Ge1 Hf1 O8 Si2 (space group P1̄) | DFT-PBEsol | mean atomic volume 9.2 A^3/atom
zinc-blende CdTe (space group F4̄3m) | DFT (r2SCAN) | mean atomic volume 35.3 A^3/atom [experiment: volume 34.01 Å³/atom (diffraction)]
ZB InAs | DFT-PBE | mean atomic volume 29.7 A^3/atom [experiment: volume 27.79 Å³/atom (diffraction)]
Bi3 Ca2 K5 (space group I4/mmm) | DFT-PBE | mean atomic volume 42.2 A^3/atom
half-Heusler DyNiSb | DFT (r2SCAN) | mean atomic volume 21.1 A^3/atom [experiment: volume 20.92 Å³/atom (diffraction)]
K1 Na3 (space group Fm3̄m) | PET-OMAD-S (machine-learned potential) | mean atomic volume 43.7 A^3/atom
C1 Si7 (space group Pm) | GFN1-xTB (tight binding) | mean atomic volume 18.8 A^3/atom
Cd1 Hg2 Te3 (space group Imm2) | PET-OMat-S+D3(BJ) (machine-learned potential) | mean atomic volume 35.0 A^3/atom